Computed values

compound & space group & system & theory & atomic volume [Å^3/atom] & expt. \\
\hline
zinc-blende CdS & F-43m & - & TPSS & 26.1 & volume 24.81 Å³/atom (diffraction) \\
w-InN & - & - & PET-OMAD-S+D3(BJ) (machine-learned potential) & 15.2 & volume 15.39 Å³/atom (diffraction) \\
GePb5C2 & R3m & - & PBEsol & 24.8 & - \\
monoclinic Bi$_2$Ge$_2$Se$_2$Te$_3$ & Cm & - & PET-MAD-S 1.6 (machine-learned potential) & 31.2 & - \\
Heusler Ag$_2$InLa & - & +2.25% biaxial strain in the (110) plane & MACE-MPA-0 (machine-learned potential) & 24.5 & unstrained Ag2InLa (Fm-3m): volume 22.90 Å³/atom (diffraction) \\
Li2ZnSnS4 & I-4 & - & PBEsol & 21.1 & - \\
WO2 & P63/mmc & - & LDA & 11.2 & WO2 (P21/c): volume 11.09 Å³/atom (diffraction) \\
monoclinic NbO$_8$Ti$_3$ & Cm & - & PBEsol & 12.2 & - \\